Simulation summary

Q: What does HSE06 with r2SCAN's spin-orbit shift give for a WSe2/WSeS van der Waals heterostructure?
A: The theoretical bandgap of WSeS is 1.90 eV and the theoretical bandgap of WSe2 is 1.72 eV.

Q: What does r2SCAN+rVV10 with HSE06 band edges give for P63/mmc MoS2(0001) on Pnma GeS(100)?
A: The ΔEv (MoS2 relative to GeS) is -0.536 eV and the ΔEc (MoS2 relative to GeS) is -0.779 eV.

Q: What does r2SCAN+rVV10 give for Na(110) grown on CuBSe2(101) (remark: this method failed a lab check: work of separation)?
A: The separation work is 0.863 J m-2.

Task: estimate the r2SCAN+rVV10 with HSE06 band edges result for a film of Si(110) on AgInO2(01-12).
Answer: ΔEv (Si relative to AgInO2) 1.44 eV and ΔEc (Si relative to AgInO2) 0.939 eV

Task: estimate the r2SCAN+rVV10 result for Sn(101) grown on LaH2(111).
Answer: separation work 1.48 J m-2, shortest interatomic distance across the interface 3.20 Å and work function difference (Sn minus LaH2) 1.57 eV

Task: estimate the a dielectric-dependent hybrid with spin–orbit coupling result for the LaScO3/BaZrO3 heterojunction (substrate: LaSc0.75Lu0.25O3(001)).
Answer: ΔEv (LaScO3 relative to BaZrO3) 0.390 eV, theoretical bandgap of LaScO3 6.13 eV and theoretical bandgap of BaZrO3 5.31 eV

Q: What does r2SCAN+rVV10 with HSE06 band edges give for a V(100)/Ba2SnO4(001) Schottky contact (remark: this method failed a lab check: a barrier's change between two metals on one substrate)?
A: The φBn is 0.0873 eV and the φBp is 4.33 eV.

Q: What does r2SCAN+rVV10 with HSE06 band edges give for a CuAl(001)/Ag2O(110) Schottky contact (remark: this method failed a lab check: a barrier's change between two metals on one substrate)?
A: The φBn is 0.0187 eV and the φBp is 1.01 eV.

Q: What does r2SCAN+rVV10 with HSE06 band edges give for a film of BiOI(001) on Bi2OS2(001)?
A: The ΔEv (BiOI relative to Bi2OS2) is -1.54 eV and the ΔEc (BiOI relative to Bi2OS2) is -0.464 eV.

Task: estimate the r2SCAN with HSE06 band edges result for the Al3Cr/amorphous Al2O3 interface (remark: a learned potential made the glass; doubtful).
Answer: φBp 4.79 eV

Q: What does r2SCAN+rVV10 give for Nb5Te4(110) grown on CaGe2O5(10-1)?
A: The shortest interatomic distance across the interface is 2.19 Å and the interfacial dipole energy is 1.92 eV.

Q: What does r2SCAN+rVV10 give for LaYO3(100) grown on Ag2SeO4(011)?
A: The separation work is 1.24 J m-2, the shortest interatomic distance across the interface is 2.12 Å and the interfacial dipole energy is -0.124 eV.

Q: What does r2SCAN with HSE06 band edges give for the GaP(100)–PtSi interface (remark: this method failed a lab check: a barrier's change between two contacts on one III–V crystal; this method failed a lab check: a barrier's change between two nitrides or other such compounds on Si or Ge)?
A: The φBn is 1.44 eV and the φBp is 0.796 eV.

Task: estimate the r2SCAN+rVV10 result for Al(110) grown on NdPdBi(110).
Answer: shortest interatomic distance across the interface 2.53 Å and interfacial dipole energy 0.493 eV

Q: What does r2SCAN+rVV10 with HSE06 band edges give for a film of OsSi(110) on cubic PbTiO3(110)?
A: The ΔEv (OsSi relative to PbTiO3) is 2.49 eV and the ΔEc (OsSi relative to PbTiO3) is 0.582 eV.

Task: estimate the r2SCAN+rVV10 result for Sn(100) grown on ZnGeAs2(101).
Answer: shortest interatomic distance across the interface 2.64 Å and interfacial dipole energy -0.870 eV

Q: What does r2SCAN+rVV10 give for Si(111) grown on PtS(101)?
A: The separation work is 2.17 J m-2, the shortest interatomic distance across the interface is 2.21 Å and the interfacial dipole energy is -0.498 eV.

Task: estimate the r2SCAN+rVV10 result for Fm-3m SnTe(110) on I-42d CuGaSe2(110).
Answer: separation work 0.404 J m-2, shortest interatomic distance across the interface 2.68 Å and interfacial dipole energy -0.497 eV

Task: estimate the r2SCAN+rVV10 with HSE06 band edges result for an Ag(100)/Ga2Te5(121) Schottky contact (remark: this method failed a lab check: a barrier's change between two metals on one substrate).
Answer: φBn 0.674 eV and φBp 0.821 eV

Task: estimate the r2SCAN+rVV10 with HSE06 band edges result for a film of MgPdF6(0001) on SnO2(100), lattice match 2.
Answer: ΔEv (MgPdF6 relative to SnO2) 0.300 eV and ΔEc (MgPdF6 relative to SnO2) 1.68 eV

Task: estimate the HSE06 with r2SCAN's spin-orbit shift result for WTeSe on ZrSSe.
Answer: theoretical bandgap of ZrSSe 1.38 eV and theoretical bandgap of WTeSe 1.49 eV

Task: estimate the DFT (r2SCAN) result for the Ge(110)–Mo interface.
Answer: γ_int 1.27 J m-2

Q: What does DFT (r2SCAN) give for a (201) slab of Zr2Nb2C3 (zirconium niobium carbide) (space group C2/m, no. 12)?
A: The E_vac − EF is 3.5 eV.

Q: What does r2SCAN+rVV10 give for Im-3m Na(110) on Pnma Fe3C(010)?
A: The separation work is 1.28 J m-2, the shortest interatomic distance across the interface is 2.56 Å and the work function difference (Na minus Fe3C) is -1.27 eV.

Q: What does r2SCAN+rVV10 give for R-3m PdCoO2(0001) on Pm-3m TaIr3(111)?
A: The separation work is 5.77 J m-2, the shortest interatomic distance across the interface is 2.73 Å and the work function difference (PdCoO2 minus TaIr3) is -0.733 eV.

Q: What does DFT (r2SCAN) give for the Al3Ba/amorphous SiO2 interface (remark: a learned potential made the glass)?
A: The effective work function (EWF) is 2.96 eV, the electrode work function (WF) after interface cleavage is 2.19 eV and the work per unit area to separate the interface without relaxation is 1.30 J m-2.

Q: What does r2SCAN with HSE06 band edges give for the CdS(10-10)–PtSi interface (remark: this method failed a lab check: a barrier's change between two contacts on one III–V crystal; this method failed a lab check: a barrier's change between two nitrides or other such compounds on Si or Ge)?
A: The φBn is 0.331 eV and the φBp is 1.83 eV.

Task: estimate the r2SCAN+rVV10 with HSE06 band edges result for R-3m NiCl2(0001) on P63/mmc MoTe2(0001).
Answer: ΔEv (NiCl2 relative to MoTe2) -2.70 eV and ΔEc (NiCl2 relative to MoTe2) 0.324 eV

Q: What does r2SCAN+rVV10 with HSE06 band edges give for a film of In2Ge2O7(010) on Xe(111)?
A: The ΔEv (In2Ge2O7 relative to Xe) is 0.220 eV and the ΔEc (In2Ge2O7 relative to Xe) is -2.87 eV.

Q: What does r2SCAN+rVV10 give for hexagonal YSi2(11-20) grown on Cs2P3(111) (remark: this method failed a lab check: work of separation)?
A: The separation work is 0.433 J m-2.

Task: estimate the r2SCAN+rVV10 result for rhombohedral Ga2O3(0001) grown on hexagonal CdSe(0001)A.
Answer: separation work 0.996 J m-2, shortest interatomic distance across the interface 2.34 Å and interfacial dipole energy 0.345 eV

Task: estimate the DFT (r2SCAN) result for face-centered cubic hafnium.
Answer: V/N 22 Å3/atom
Experiment gives Hf (P63/mmc) a volume of 22.38 Å³/atom (diffraction).